| compound | symmetry | system | theory | remark | result | observed |
|---|---|---|---|---|---|---|
| C18H8N4O2 | C2/m | at 4 GPa | HSE06+D3(BJ) | - | calculated electronic band gap 2.47 eV | - |
| PbFe4As10O22 | P-1 | - | LDA | not the ground state | net magnetization 0.43 Bohr magnetons per atom | - |
| ordered AlP0.8Sb0.2 | R3m | under uniaxial strain of +1.5% in the [0001] direction | PBEsol | - | atomic volume 22.2 Å3/atom | - |
| purple gold (Al2Au) | - | ε_biax = +2% in the (111) plane, all other strains zero | LDA | - | DOS within ~0.2 eV of E_F 0.310 states/eV per atom; average v_F 10.70 10⁵ m/s; strain energy 11.11 meV per atom; average in-plane normal stress (+ tensile, − compressive) 4.949 GPa | - |
| ordered GaP0.5As0.25Sb0.25 | P3m1 | ε_biax = +3% in the (0001) plane, all other strains zero | r2SCAN | - | strain energy 20.80 meV per atom; average in-plane normal stress (+ tensile, − compressive) 4.665 GPa | - |
| FeBr3 | R-3 | pressurized to 1 GPa | rVV10 | - | max. atomic spin moment m_s 3.635 μB | FeBr3 (R-3) at ambient pressure: ordered moment 4.9 μB (single crystal, for Fe, 4.8 K, single-crystal neutron diffraction) |
| CaWO4 | I41/a | -3% uniaxial strain along [001] | MACE-MPA-0 (machine-learned potential) | - | strain energy 3.420 meV per atom; uniaxial stress (+ tensile, − compressive) -2.763 GPa | - |
| Ca4H6BrCl | C2/m | [010] axis strained by +3%, remaining dimensions unchanged | SevenNet-0 (machine-learned potential) | - | strain energy 2.904 meV per atom; uniaxial stress (+ tensile, − compressive) 1.991 GPa | - |
| Al2Ni4IrRuC | P4/mmm | under uniaxial strain of +3.6% in the [110] direction | SevenNet-0 (machine-learned potential) | - | strain energy 7.458 meV per atom; uniaxial stress (+ tensile, − compressive) 5.404 GPa | - |
| Rb2MnI6 | Fm-3m | - | HSE06 | doubtful: it includes the strain energy of another functional's geometry | E_form -1.02 eV/atom | - |
| Cd2UO5 | C2/c | under biaxial strain of +2% in the (001) plane | r2SCAN | - | static ε_r 14.4 | - |
| L12 Pd3V | - | under uniaxial strain of +3% in the [001] direction | PBEsol | doubtful | average v_F 2.127 10⁵ m/s | - |
| ordered Mg0.4Cd0.2Zn0.4Te | I-4m2 | - | PET-MAD-S 1.6 (machine-learned potential) | without LO-TO splitting | maximum zone-center phonon frequency (no LO-TO splitting) 304 cm^-1 | - |
| RuCoZr2Si2 | C2/m | - | r2SCAN | - | DOS within ~0.2 eV of E_F 0.496 states/eV per atom; arithmetic mean of the Voigt and Reuss shear moduli 106.9 GPa; E_Hill 270.1 GPa; ν_VRH 0.264; longitudinal wave velocity of the polycrystalline aggregate 6.814 km/s; transverse sound velocity v_t of the polycrystalline aggregate 3.862 km/s | - |
| In3BP4 | Imm2 | - | r2SCAN | - | E_form 0.09 eV/atom | - |
| CaRhN | P42/mmc | - | PBEsol+DMFT | - | maximum long-time d-shell magnetic moment in the paramagnetic phase 0.097 μB; instantaneous d-shell moment (maximum over sites) 1.230 μB; ratio of the quasiparticle effective mass to the band mass 1.116 | - |
| CaCu2O3 | Pmmn | - | LAK | - | DOS within ~0.4 eV of E_F 0.278 states/eV per atom | - |
| ordered PbMgS0.5Se1.5 | P4mm | - | PET-OMAD-S (machine-learned potential) | - | atomic volume 24.1 Å3/atom | - |
| hexaiodobenzene (C6I6) | - | under biaxial strain of -2.25% in the (001) plane | rVV10 | - | hole effective mass m_h* harmonically averaged over directions 1.018 m_e; strain energy 3.232 meV per atom; average in-plane normal stress (+ tensile, − compressive) -1.001 GPa | - |
| HgSiSe | P3m1 | pressurized to 1 GPa | LDA | - | DOS within ~0.2 eV of E_F 0.293 states/eV per atom; average v_F 8.393 10⁵ m/s | - |
| ordered Sr0.5Ca0.5Mg2O3 | C2/m | - | PBEsol | - | calculated electronic band gap 3.29 eV | - |
| Zn4Mg3Se7 | R3m | - | PET-MAD-S 1.6 (machine-learned potential) | - | incompressibility 54 GPa | - |
| ordered Cd0.2Hg0.4Zn0.4Se | R3m | 12% unlike-species pairs, R3m ordering | Stillinger-Weber (force field) | - | arithmetic mean of the Voigt and Reuss shear moduli 24.23 GPa; E_Hill 63.80 GPa; C11 100.8 GPa; C12 44.10 GPa; C13 36.80 GPa; C33 87.44 GPa | - |
| C10H10Fe | P21/c | at 1 GPa | HSE06+D3(BJ) | - | calculated minimum direct band gap 4.912 eV | - |